SevenNet-l3i5 (machine-learned potential) gives Na2AlBO4 (I-4) a volume of 11 Å³/atom.
DFT-r2SCAN predicts that scheelite lutetium orthovanadate (uniaxial strain ε = +2% along [110]) has a volume of 11 Å³/atom. When unstrained LuVO4 (I41/amd) is measured, the volume is 12.80 Å³/atom (298 K, diffraction).